DFT results

r2SCAN meta-GGA predicts that orthorhombic WNi3Pd2 (Cmmm) has a W 5d orbital occupancy per atom of 4.9, a tungsten 5d band centre (filled states only, Fermi level at zero) of -3.74 eV, a Ni 3d orbital occupancy per atom of 8.8, a nickel 3d band centre (filled states only, Fermi level at zero) of -1.99 eV, a Pd 4d orbital occupancy per atom of 9.2 and a palladium 4d band centre (filled states only, Fermi level at zero) of -3.72 eV.
r2SCAN meta-GGA predicts that tetragonal Ti3Pt2Ga (P4/mmm) has an optical reflectivity R at 450 nm of 51 %, an optical reflectivity R at 550 nm of 54 %, an optical reflectivity R at 633 nm of 57 % and an optical reflectivity R at 650 nm of 58 %.
r2SCAN meta-GGA predicts that CaPt3Al6 (P21/m) has an electric field gradient V_zz at Ca of -1.20 ×10²¹ V/m², a Ca-site field-gradient asymmetry parameter of 0.84, a magnitude of e²qQ/h at the Ca site of 1.18 MHz and a highest Ca NQR frequency of 0.235 MHz.
r2SCAN meta-GGA predicts that trigonal ordered Mg0.2Zn0.8S (P3m1) has an electron effective mass of 0.22 mₑ.
r2SCAN meta-GGA predicts that trigonal LaMgGaGe2 (P3m1) has an optical reflectivity R at 450 nm of 54 %, an optical reflectivity R at 550 nm of 47 %, an optical reflectivity R at 633 nm of 48 % and an optical reflectivity R at 650 nm of 48 %.
r²SCAN+rVV10 gives rhombohedral Rb4YAc3Se8 (R-3m) an E_f of -2.1 eV per atom.
r2SCAN meta-GGA predicts that NaRhF5 (C2/c) has a ⟨q_Bader⟩(Na) of 0.92 e, a ⟨q_Bader⟩(Rh) of 2.05 e and a ⟨q_Bader⟩(F) of -0.59 e.
r2SCAN meta-GGA gives rhombohedral Ca3ScRhO6 (R-3c) an average Bader volume of Ca of 11.5 Å^3, an average Bader volume of Sc of 8.8 Å^3, an average Bader volume of Rh of 11.0 Å^3 and an average Bader volume of O of 13.1 Å^3.
r2SCAN meta-GGA gives AmP (Fm-3m) an E_f of -1.3 eV per atom.
r2SCAN meta-GGA gives orthorhombic Ag2AsO4 (Fddd) a bare plasma frequency ω_pl of 1.22 eV, an rms Fermi velocity ⟨v_F²⟩^(1/2) of 1.67 ×10⁵ m/s, a λ × ρ_0 of 60.9 ×10⁻¹⁶ Ω m², a lowest plasma frequency ω_p of 0.62 eV, a largest principal value of ω_p of 1.61 eV and a resistivity × MFP along the best axis of 38.5 ×10⁻¹⁶ Ω m².
Experiment gives NiTiO3 (R-3) a saturation moment per atom of 0.446 μB (in a saturating field, 1.5 K, pulsed-field magnetisation). r²SCAN+U predicts that triclinic NiTiO3 (P1) has a magnetic moment of 0.3 μ_B/atom.
r²SCAN shifted to the HSE06 gap predicts that tetragonal LiMgGaF6 (P42nm) has a n(0) of 1.41, an optical dielectric constant of 2.00, an optical constant n at 589 nm of 1.42, a long-wavelength Δn of 0.018, an optical birefringence at 589 nm of 0.019 and a constringence of 120.
r²SCAN+rVV10 gives monoclinic La6PTe5 (C2/m) an electric field gradient V_zz at P of 0.28 ×10²¹ V/m² and a P-site field-gradient asymmetry parameter of 0.00.
r2SCAN meta-GGA predicts that orthorhombic Ba4Au3Al (Pmm2) has a L* (CIELAB colour) of 74, an a* value of 4, a CIE b* of 15 and a chroma C* of 15.
r2SCAN meta-GGA predicts that Zr3PbC2 (P63/mmc) has a N(E_F) with SOC of 0.28 per eV per atom.
r²SCAN+U gives Mg6ZnCoO8 (P4/mmm) an electric field gradient V_zz at Zn of -0.158 ×10²¹ V/m², a Zn-site field-gradient asymmetry parameter of 0.42, a magnitude of e²qQ/h at the Zn site of 0.466 MHz, a highest Zn NQR frequency of 0.135 MHz, an electric field gradient V_zz at Co of 10.7 ×10²¹ V/m² and a Co-site field-gradient asymmetry parameter of 0.16.